Compound  Space group  Functional  Atomic volume [Å³ per atom]  observed
LiHgI  Cmcm, #63  r²SCAN+rVV10  27.6  -
SnPO3F  P1, #1  r²SCAN  16.9  SnPO3F (P21/c): volume 14.88 Å³/atom (diffraction)
CaCuAl  P-6m2, #187  r²SCAN  21.3  -
SrCaTl16  P4/mmm, #123  r²SCAN  29.6  -
Mg2RhAl  F-43m, #216  GGA-PBEsol  15.7  -
Sn6SiF16  C2/c, #15  r²SCAN+rVV10  15.4  -
LuCuZnIn  F-43m, #216  r²SCAN  17.9  -
NaBF4  I4_1/a, #88  r²SCAN  10.7  NaBF4 (Cmcm): volume 12.11 Å³/atom (diffraction)
HfZr2O  P63/mmc  r²SCAN  17.7  -
SrCd4  Imma  r²SCAN  26.4  -
Mo5Re3  P-4m2, #115  r²SCAN  15.4  -
Ga2Te11(NH2)2  P1, #1  HSE06+D3  23.7  -